Simulation summary

formula & space group & system & expt. & functional & remark & refractive index & linear birefringence \\
\hline
PrScO3 & Pnma & on the r2SCAN+D4 structure & PrScO3 (Pnma): refractive index 2.2 (film, ellipsometry at 400 nm) & DFT (r2SCAN) & of the electrons alone, at long wavelengths & 2.14 & 0.0536 \\
β-cadmium diphosphide & - & using the r²SCAN-relaxed structure & refractive index 3.281 (single crystal, at 632.8 nm, along c, 293 K) & hybrid DFT (HSE06) & on the structure from r²SCAN, of the electrons alone, at long wavelengths & 2.86 & 0.0961 \\
spinel zinc gallium oxide & - & - & refractive index 1.91 (spectroscopic ellipsometry) & RPBE & of the electrons alone, at long wavelengths & 2.08 & 0.000 \\
Ba2YbTaO6 & Fm-3m & - & - & B3LYP & of the electrons alone, at long wavelengths & 2.02 & 0.000 \\
CaWO4 & I41/a & - & refractive index 1.92 (tetragonal, anisotropic), size of the birefringence 0.017 (scheelite, single crystal, natural gem mineral) & RPBE & of the electrons alone, at long wavelengths & 1.89 & 0.00965 \\
wulfenite (lead(II) molybdate) & - & - & refractive index 2.39 (at 633 nm), size of the birefringence 0.12 (wulfenite, single crystal, at 589 nm) & PBE+D3 & D3 may have made this false; of the electrons alone, at long wavelengths & 2.29 & 0.0973 \\
cubic ZnCr2O4 (zinc chromite) & Fd-3m, cubic & r2SCAN+rVV10 optimized structure & - & hybrid DFT (HSE06) & on the structure from r²SCAN+rVV10, of the electrons alone, at long wavelengths & 2.09 & 0.000 \\
cubic potassium cobalt trifluoride & - & - & refractive index 1.468 (powder, at 589 nm, grain immersion) & PBEsol+U & of the electrons alone, at long wavelengths, on the crystal relaxed again in that & 1.59 & 0.00217 \\
1T-zirconium(IV) sulfide & P-3m1, trigonal & r2SCAN+rVV10 optimized structure & refractive index 1.74 (at 589 nm, least principal value) & DFT (r2SCAN) & of the electrons alone, at long wavelengths & 2.84 & 0.840 \\
NH6AsO4 & I-42d & - & refractive index 1.578 (tetragonal, at 589 nm, in the basal plane, 298 K) & r²SCANh & of the electrons alone, at long wavelengths & 1.55 & 0.0823 \\
fluorite-type strontium difluoride & - & - & refractive index 1.435 (powder, at 589 nm, grain immersion in white light) & DFT (r2SCAN) & of the electrons alone, at long wavelengths & 1.47 & 0.000 \\
α-NbO2 & I41/a & - & - & r²SCAN0 & of the electrons alone, at long wavelengths & 2.51 & 0.331 \\
MgO & Fm-3m & on the r2SCAN structure & refractive index 1.71 (at about 1-5 um) & r²SCAN with independent particles and r²SCAN's gap, at 589 nm & - & 1.74 & 0.000 \\
zinc-blende CdTe & F-43m & - & refractive index 2.69 (single crystal, typical value) & HSEsol & of the electrons alone, at long wavelengths & 2.68 & 0.000 \\
siderite (ferrous carbonate) & R-3c, rhombohedral & - & refractive index 1.79 (siderite, at 589 nm, mean of principal indices), size of the birefringence 0.242 (siderite, at 589 nm, uniaxial negative) & PBE+D3 & D3 may have made this false; of the electrons alone, at long wavelengths & 2.94 & 0.0387 \\
monoclinic BaO9Te4 & C2/c, monoclinic & - & - & B3LYP & of the electrons alone, at long wavelengths & 1.91 & 0.195 \\
rocksalt rubidium iodide & - & - & refractive index 1.6474 (cubic, at 589 nm, 298 K) & hybrid DFT (HSE06) & of the electrons alone, at long wavelengths & 1.61 & 0.000 \\
ilmenite NiTiO3 & R-3 & - & - & revPBE+D3 & D3 may have made this false; of the electrons alone, at long wavelengths & 2.91 & 0.0510 \\
zircon-type ZrSiO4 & - & - & refractive index 1.923 (zircon, at 589 nm, approximate), size of the birefringence 0.059 (zircon, high-type zircon) & r²SCAN+D3 & of the electrons alone, at long wavelengths & 1.97 & 0.0504 \\
rhombohedral potassium iodate & - & - & KIO3 (monoclinic): refractive index 1.828 (single crystal, at 589 nm, middle principal value) & BLYP & of the electrons alone, at long wavelengths & 1.77 & 0.117 \\
zincblende zinc(II) sulfide & F-43m, cubic & - & refractive index 2.3 (zincblende); ZnS (wurtzite, P63mc): size of the birefringence 0.004 (single crystal, at 1400 nm) & HSE06+D3 & of the electrons alone, at long wavelengths & 2.27 & 0.000 \\
orthorhombic gadolinium scandium oxide & - & - & GdScO3 (Pnma): refractive index 2.17 (film, ellipsometry at 400 nm) & DFT (PBEsol) & of the electrons alone, at long wavelengths & 2.25 & 0.0630 \\
cubic Ag2MoO4 (silver(I) molybdate) & Fd-3m, cubic & - & - & BLYP & of the electrons alone, at long wavelengths & 2.19 & 0.000 \\
orthorhombic BaHo2O5Zn & Pnma, orthorhombic & - & - & HSE06+D3 & of the electrons alone, at long wavelengths & 2.00 & 0.0160 \\